Task: estimate the PBEsol result for Cs2PbSe3 (space group C2/m, no. 12) (at p = 3 GPa) (remark: doubtful: the gap is so narrow that the bands may be inverted).
Answer: harmonic average of the effective mass of holes over crystal directions 0.515 mₑ

As measured, unstrained GeO2 (P3121) has a volume of 13.54 Å³/atom (298 K, diffraction).
Task: estimate the PET-OMat-S (machine-learned potential) result for alpha-quartz GeO2 (space group P3221) (-1.2% biaxial strain in the (0001) plane).
Answer: mean atomic volume 14 Å3/atom

Q: What does vdW-DF-C09 give for barium ferroniobate (Ba2FeNbO6) (space group P4/mmm, no. 123)?
A: The net magnetization is 0.4 μB per atom.

Q: What does PBEsol give for TiSi (space group Cmmm) (-0.8% biaxial strain in the (010) plane)?
A: The mean atomic volume is 14 Å3/atom.

Task: estimate the MACE-MPA-0 (machine-learned potential) result for rocksalt lanthanum monoarsenide (remark: without LO-TO splitting).
Answer: highest Γ-point phonon frequency 121 cm-1

Q: What does HSE06 give for YIn2Cu3O6 (space group C2/m, no. 12)?
A: The calculated bandgap energy is 2.4 eV.

Task: estimate the PBE result for TiRh2CuAl8 (space group Cmmm, no. 65) (ε_[001] = +3%, uniaxial).
Answer: longest Rh–neighbour distance in the first coordination sphere 2.710 Å and average transverse strain -0.323 %

Task: estimate the PBE result for lanthanum gadolinium oxide (LaGdO3) (space group P3m1, no. 156) (+2% equibiaxial strain in (0001)).
Answer: strain perpendicular to the (0001) plane -2.289 %

Q: What does r2SCAN give for Ag4CuInSn2 (space group Pm, no. 6) (-1% equibiaxial strain in (010))?
A: The calculated bandgap energy is 0.0 eV.

Q: What does MACE-MPA-0+D3(BJ) (machine-learned potential) give for ordered Mg0.375Zn0.625O (space group P3m1, no. 156)?
A: The mean atomic volume is 12 Å3/atom.

Q: What does PET-MAD-S 1.6 (machine-learned potential) give for Ru2B3 (space group P6_3/mmc, no. 194) (remark: without LO-TO splitting)?
A: The highest Γ-point phonon frequency is 723 cm-1.

Task: estimate the LDA result for Ti2HfCN2 (space group P3m1) (+2% biaxial strain in the (0001) plane).
Answer: D(E) averaged from about 0.2 eV below to about 0.2 eV above EF 0.343 states/eV per atom, strain energy 13.38 meV per atom and mean in-plane normal stress in the tension-positive convention 10.57 GPa

Q: What does PBE give for ordered Ga0.5Al0.5Sb (space group P-4m2, no. 115)?
A: The cell length a is 4.405 Å, the length of lattice vector c is 6.215 Å, the crystallographic density Dx is 4.685 g cm⁻³ and the mean nearest-neighbour distance is 2.695 Å.

Task: estimate the PBEsol result for ZrTa3Si4C8 (space group I-4m2, no. 119).
Answer: D(E) averaged from about 0.4 eV below to about 0.4 eV above EF 0.422 states/eV per atom

Q: What does r2SCAN give for Na5LiF6 (space group C2/m)?
A: The calculated bandgap energy is 7.2 eV.

Q: What does r2SCAN+D3(BJ) give for an atomically thin sheet of CuZnAsBr?
A: The calculated bandgap energy is 0.0 eV.

Q: What does PET-MAD-S 1.6 (machine-learned potential) give for Ag4Bi (space group Ccce, no. 68) (at p = 1.5 GPa)?
A: The mean atomic volume is 21 Å3/atom.

In experiments on PbTiO3 (P4mm), the volume is 12.63 Å³/atom (diffraction).
Task: estimate the MS2 result for cubic PbTiO3 (space group Pm-3m) (started as Pm-3m).
Answer: mean atomic volume 12 Å3/atom

In experiments on LaLuO3 (Pnma), the optical gap is 5.6 eV (at an unstated temperature, on a single crystal).
Task: estimate the GW (G₀W₀@PBE) result for LaLuO3 (space group P3m1) (remark: doubtful: the result may have an error that comes from the set-up or the analysis).
Answer: calculated bandgap energy 4.7 eV

Task: estimate the LDA result for ordered HfSe1.5Te0.5 (space group P-3m1, no. 164).
Answer: D(E) averaged from about 0.4 eV below to about 0.4 eV above EF 0.194 states/eV per atom

Q: What does PBE+D3(BJ) give for Sn2S2SeTe (space group P3m1) (-1% biaxial strain in the (0001) plane)?
A: The cell length a is 3.753 Å, the length of lattice vector c is 12.26 Å, the crystallographic density Dx is 5.643 g cm⁻³, the mean nearest-neighbour distance is 2.695 Å, the d_min(S–first shell) is 2.609 Å and the longest S–neighbour distance in the first coordination sphere is 2.616 Å.

Q: What does PBE+U give for LiCuV2O6 (space group C2/c, no. 15)?
A: The net magnetization is 0.0 μB per atom.

Task: estimate the PBEsol result for EuYRu4Al6 (space group P6/mmm, no. 191) (+1.5% [1-100]/[0001] shear strain).
Answer: net magnetization 0.6 μB per atom

Q: What does PBE give for an atomically thin sheet of HgGaSSe (biaxial strain ε∥ = -1%)?
A: The mean nearest-neighbour distance is 2.520 Å, the out-of-plane distance between the outermost atoms is 5.682 Å, the d_min(Se–first shell) is 2.861 Å and the longest Se–neighbour distance in the first coordination sphere is 2.861 Å.

Task: estimate the PBEsol result for NbCd3 (space group Pm-3m, no. 221).
Answer: bulk modulus 113 GPa

Q: What does PET-OMat-S (machine-learned potential) give for VCo2Pb (space group Fm-3m) (remark: without LO-TO splitting)?
A: The highest Γ-point phonon frequency is 184 cm-1.

As measured, SiC (P63mc) has a band gap of 3.2 eV (4H, 298 K).
Task: estimate the r2SCAN+D3(BJ) result for 4H-carborundum (P63mc (form 1) before relaxation).
Answer: calculated bandgap energy 2.6 eV

Task: estimate the PBEsol result for PdCo3Ge2Si2 (space group Pm, no. 6).
Answer: D(E) averaged from about 0.2 eV below to about 0.2 eV above EF 0.380 states/eV per atom

Task: estimate the PBEsol result for ordered Si0.25Ge0.75 (space group P3m1, no. 156) (+3% equibiaxial strain in (0001)).
Answer: cell length a 4.066 Å, length of lattice vector c 19.37 Å, crystallographic density Dx 4.419 g cm⁻³, mean nearest-neighbour distance 2.447 Å, d_min(Ge–first shell) 2.419 Å and longest Ge–neighbour distance in the first coordination sphere 2.485 Å

Task: estimate the HSE06@PBE result for disilicon dinitride oxide (Si2N2O) (space group Cmc2_1, no. 36) (+2% strain along [100], no Poisson relaxation).
Answer: calculated direct band gap 6.161 eV

Task: estimate the vdW-DF-C09 result for Ni3Sn3Sb (space group Cm, no. 8) (+0.5% equibiaxial strain in (100)).
Answer: mean atomic volume 18 Å3/atom

Q: What does PBEsol give for InGa2BN4 (space group Cm, no. 8) (at p = 5 GPa)?
A: The mean atomic volume is 11 Å3/atom.